[DFT-PBE] NaCoF3 (No. 63): V/N = 11.8 Å³/atom; vs observed: NaCoF3 (Pnma): volume 11.83 Å³/atom (293 K, diffraction)